First-principles data

## Mo₂WO₉ (P3̄m1)
PET-OMAD-S (machine-learned potential) results
shear modulus (VRH average): 117.6 GPa
polycrystalline Young's modulus (Hill): 299.7 GPa
maximum zone-centre phonon frequency ω_max of the modelled cell: 995.5 cm⁻¹
νH: 0.274
aggregate compressional wave velocity VP: 8.480 km/s
aggregate shear-wave velocity VS: 4.729 km/s

## RbLaF₄ (R3̄m)
PET-MAD-S 1.6+D3(BJ) (machine-learned potential) results
shear modulus (VRH average): 25.52 GPa
polycrystalline Young's modulus (Hill): 65.13 GPa
elastic modulus C11: 97.04 GPa
elastic modulus C12: 42.80 GPa
elastic modulus C13: 25.45 GPa
elastic modulus C33: 67.81 GPa

## cubic Ca₃NAs
DFT-PBE results
shear modulus (VRH average): 51.82 GPa
polycrystalline Young's modulus (Hill): 121.0 GPa
elastic modulus C11: 138.2 GPa
elastic modulus C12: 22.03 GPa
elastic modulus C44: 48.02 GPa

## Na3SI (Pm-3m)
WC results
shear modulus (VRH average): 12.39 GPa
polycrystalline Young's modulus (Hill): 30.94 GPa
elastic modulus C11: 47.94 GPa
elastic modulus C12: 6.77 GPa
elastic modulus C44: 8.71 GPa

## In₂GaB₃N₃P₃ (P31m)
PET-MAD-S 1.6 (machine-learned potential) results
shear modulus (VRH average): 74.43 GPa
polycrystalline Young's modulus (Hill): 190.7 GPa
maximum zone-centre phonon frequency ω_max of the modelled cell: 874.0 cm⁻¹
excess enthalpy over a mechanical mixture of P3m1 InBNP and P3m1 GaBNP: -2.785 meV/atom

## NaZnAs (P4/nmm)
DFT-PBEsol results
shear modulus (VRH average): 23.56 GPa
polycrystalline Young's modulus (Hill): 59.56 GPa
elastic modulus C11: 100.7 GPa
elastic modulus C12: 15.25 GPa
elastic modulus C13: 21.05 GPa
elastic modulus C33: 67.35 GPa

## CdSnP2 (P3m1)
PET-OMat-S (machine-learned potential) results
shear modulus (VRH average): 21.84 GPa
polycrystalline Young's modulus (Hill): 57.29 GPa
elastic modulus C11: 80.47 GPa
elastic modulus C12: 45.61 GPa
elastic modulus C13: 26.30 GPa
elastic modulus C33: 98.66 GPa

## ordered PdTe₀.₇₅Se₀.₂₅S (P1)
PET-OMAD-S+D3(BJ) (machine-learned potential) results
remark: doubtful: it relaxed to a cell whose proportions differ from the given one's by over 8%
shear modulus (VRH average): 23.40 GPa
polycrystalline Young's modulus (Hill): 61.89 GPa
maximum zone-centre phonon frequency ω_max of the modelled cell: 373.8 cm⁻¹
νH: 0.322
aggregate compressional wave velocity VP: 3.608 km/s
aggregate shear-wave velocity VS: 1.848 km/s

## LuTiN₂ (P4/mmm)
MACE-MPA-0 (machine-learned potential) results
shear modulus (VRH average): 158.8 GPa
polycrystalline Young's modulus (Hill): 388.3 GPa
elastic modulus C11: 429.0 GPa
elastic modulus C12: 160.4 GPa
elastic modulus C13: 113.8 GPa
elastic modulus C33: 462.9 GPa

## CaMgTi4O8 (Amm2)
MACE-MPA-0 (machine-learned potential) results
shear modulus (VRH average): 69.92 GPa
polycrystalline Young's modulus (Hill): 186.6 GPa
maximum zone-centre phonon frequency ω_max of the modelled cell: 545.5 cm⁻¹
excess enthalpy over a mechanical mixture of Cmcm CaTi₂O₄ and Cmcm MgTi₂O₄: 9.856 meV/atom
νH: 0.335
aggregate compressional wave velocity VP: 8.079 km/s

## Cs₂NaLiSiO₄ (P1)
MACE-MPA-0 (machine-learned potential) results
shear modulus (VRH average): 13.10 GPa
polycrystalline Young's modulus (Hill): 35.15 GPa
maximum zone-centre phonon frequency ω_max of the modelled cell: 884.0 cm⁻¹
excess enthalpy over a mechanical mixture of P1̄ Cs₂Li₂SiO₄ and P1̄ Cs₂Na₂SiO₄: 17.80 meV/atom
νH: 0.341
aggregate compressional wave velocity VP: 3.714 km/s

## ordered In₀.₂Ga₀.₄Al₀.₄P (Imm2)
SevenNet-0+D3(BJ) (machine-learned potential) results
shear modulus (VRH average): 27.97 GPa
polycrystalline Young's modulus (Hill): 75.32 GPa
νH: 0.346
Vickers hardness predicted by an empirical model: 4.224 GPa
aggregate compressional wave velocity VP: 5.721 km/s
aggregate shear-wave velocity VS: 2.773 km/s

## ZrSiC2 (R3m)
SevenNet-l3i5 (machine-learned potential) results
shear modulus (VRH average): 50.90 GPa
polycrystalline Young's modulus (Hill): 137.3 GPa
elastic modulus C11: 259.9 GPa
elastic modulus C12: 109.2 GPa
elastic modulus C13: 87.50 GPa
elastic modulus C33: 268.9 GPa

## InGaAl2O6 (R3)
DFT-PBE results
shear modulus (VRH average): 101.2 GPa
polycrystalline Young's modulus (Hill): 258.1 GPa
maximum zone-centre phonon frequency ω_max of the modelled cell: 671.1 cm⁻¹
excess enthalpy over a mechanical mixture of R3c GaAlO₃ and R3c InAlO₃: 15.06 meV/atom
νH: 0.275
aggregate compressional wave velocity VP: 7.662 km/s

## ordered Ga₀.₄Al₀.₆As₀.₈Sb₀.₂ (R3m)
DFT-PBE results
shear modulus (VRH average): 35.35 GPa
polycrystalline Young's modulus (Hill): 88.52 GPa
elastic modulus C11: 112.3 GPa
elastic modulus C12: 39.48 GPa
elastic modulus C13: 27.63 GPa
elastic modulus C33: 121.7 GPa

## CaPbTi₂O₅S (Amm2)
SevenNet-0 (machine-learned potential) results
remark: doubtful: the cell is unstable against strain in DFT
shear modulus (VRH average): 26.31 GPa
polycrystalline Young's modulus (Hill): 71.31 GPa
νH: 0.355
aggregate compressional wave velocity VP: 4.848 km/s
aggregate shear-wave velocity VS: 2.297 km/s
Debye temperature derived from elastic moduli: 310.9 K

## ordered InAs₀.₂₅P₀.₂₅Sb₀.₅ (Pm)
PET-OMat-S+D3(BJ) (machine-learned potential) results
shear modulus (VRH average): 23.55 GPa
polycrystalline Young's modulus (Hill): 60.73 GPa
maximum zone-centre phonon frequency ω_max of the modelled cell: 294.0 cm⁻¹
excess enthalpy over a mechanical mixture of Pmn21 In₂AsSb and Pmn21 In₂PSb: 1.352 meV/atom
νH: 0.289
Vickers hardness predicted by an empirical model: 3.556 GPa

## Li4Mg3Hg (Im-3m)
MACE-MPA-0 (machine-learned potential) results
shear modulus (VRH average): 14.71 GPa
polycrystalline Young's modulus (Hill): 36.65 GPa
maximum zone-centre phonon frequency ω_max of the modelled cell: 343.6 cm⁻¹
excess enthalpy over a mechanical mixture of Pm3̄m LiHg and Pm3̄m LiMg: -8.779 meV/atom
νH: 0.246

## Al4As3P (P-43m)
PET-OMat-S (machine-learned potential) results
shear modulus (VRH average): 41.23 GPa
polycrystalline Young's modulus (Hill): 103.6 GPa
elastic modulus C11: 108.5 GPa
elastic modulus C12: 51.86 GPa
elastic modulus C44: 53.02 GPa
maximum zone-centre phonon frequency ω_max of the modelled cell: 385.6 cm⁻¹

## HfSnSiGeO₈ (Cmm2)
DFT-PBEsol results
shear modulus (VRH average): 120.7 GPa
polycrystalline Young's modulus (Hill): 309.0 GPa
maximum zone-centre phonon frequency ω_max of the modelled cell: 825.5 cm⁻¹
excess enthalpy over a mechanical mixture of Cmmm Sn₂SiGeO₈ and Cmmm Hf₂SiGeO₈: 9.339 meV/atom
νH: 0.280
aggregate compressional wave velocity VP: 7.526 km/s

## Cs₃RbWSeO₆ (P3)
PET-OMat-S+D3(BJ) (machine-learned potential) results
shear modulus (VRH average): 6.44 GPa
polycrystalline Young's modulus (Hill): 17.55 GPa
elastic modulus C11: 37.33 GPa
elastic modulus C12: 17.87 GPa
elastic modulus C13: 12.91 GPa
elastic modulus C33: 30.86 GPa

## HfZrTi2O8 (Pm)
DFT-PBEsol results
shear modulus (VRH average): 23.35 GPa
polycrystalline Young's modulus (Hill): 59.60 GPa
excess enthalpy over a mechanical mixture of Pmc21 ZrTiO₄ and Pmc21 HfTiO₄: 0.113 meV/atom

## Hf₄CN (Cmmm)
PET-OMat-S (machine-learned potential) results
shear modulus (VRH average): 96.31 GPa
polycrystalline Young's modulus (Hill): 244.9 GPa
νH: 0.271
aggregate compressional wave velocity VP: 4.885 km/s
aggregate shear-wave velocity VS: 2.736 km/s
Debye temperature derived from elastic moduli: 360.4 K

## Os3RuP8 (C2/m)
PET-OMat-S (machine-learned potential) results
shear modulus (VRH average): 129.9 GPa
polycrystalline Young's modulus (Hill): 320.6 GPa
maximum zone-centre phonon frequency ω_max of the modelled cell: 518.8 cm⁻¹
excess enthalpy over a mechanical mixture of Pnnm RuP₂ and Pnnm OsP₂: -1.085 meV/atom
νH: 0.234
aggregate compressional wave velocity VP: 6.619 km/s

## AgAl₆ (C2/m)
MACE-MPA-0 (machine-learned potential) results
shear modulus (VRH average): 20.47 GPa
polycrystalline Young's modulus (Hill): 56.74 GPa

## L12 Pd₃Pt
DFT-PBE results
shear modulus (VRH average): 48.14 GPa
polycrystalline Young's modulus (Hill): 133.1 GPa
ΔH_mix from the Fm3̄m end members Pt and Pd: -20.56 meV/atom
νH: 0.383
aggregate compressional wave velocity VP: 4.265 km/s
aggregate shear-wave velocity VS: 1.859 km/s

## GeSiP2 (Cm)
PET-MAD-S 1.6 (machine-learned potential) results
shear modulus (VRH average): 58.44 GPa
polycrystalline Young's modulus (Hill): 143.9 GPa

## Ti₅CN₄ (Immm)
SevenNet-0 (machine-learned potential) results
shear modulus (VRH average): 153.2 GPa
polycrystalline Young's modulus (Hill): 389.9 GPa
νH: 0.272
aggregate compressional wave velocity VP: 9.653 km/s
aggregate shear-wave velocity VS: 5.400 km/s
Debye temperature derived from elastic moduli: 838.8 K
measured: Ti5CN4 (alloy, Fm-3m): Young's modulus 451 GPa (298 K, sound velocity), Poisson's ratio 0.212 (298 K, sound velocity)

## In₄P₃N (P4̄3m)
PET-MAD-S 1.6 (machine-learned potential) results
shear modulus (VRH average): 29.62 GPa
polycrystalline Young's modulus (Hill): 78.89 GPa
excess enthalpy over a mechanical mixture of F4̄3m InP and F4̄3m InN: 95.28 meV/atom
νH: 0.332
Vickers hardness predicted by an empirical model: 4.473 GPa
aggregate compressional wave velocity VP: 4.775 km/s

## K₃BiO₃ (P2₁3)
MACE-MPA-0 (machine-learned potential) results
shear modulus (VRH average): 11.12 GPa
polycrystalline Young's modulus (Hill): 28.80 GPa
elastic modulus C11: 35.81 GPa
elastic modulus C12: 17.09 GPa
elastic modulus C44: 12.48 GPa
νH: 0.294

## Si₃GeSn₂ (Imm2)
PET-OMAD-S (machine-learned potential) results
shear modulus (VRH average): 31.30 GPa
polycrystalline Young's modulus (Hill): 80.46 GPa
νH: 0.285
Vickers hardness predicted by an empirical model: 4.726 GPa
aggregate compressional wave velocity VP: 4.872 km/s
aggregate shear-wave velocity VS: 2.670 km/s

## ordered Ga₀.₅Al₀.₂₅In₀.₂₅As₀.₇₅Sb₀.₂₅ (Pmm2)
PET-OMAD-S (machine-learned potential) results
shear modulus (VRH average): 28.89 GPa
polycrystalline Young's modulus (Hill): 74.09 GPa
maximum zone-centre phonon frequency ω_max of the modelled cell: 349.5 cm⁻¹
excess enthalpy over a mechanical mixture of Pmm2 Ga₂Al₂As₃Sb and Pmm2 Ga₂In₂As₃Sb: -3.179 meV/atom
νH: 0.282
Vickers hardness predicted by an empirical model: 4.363 GPa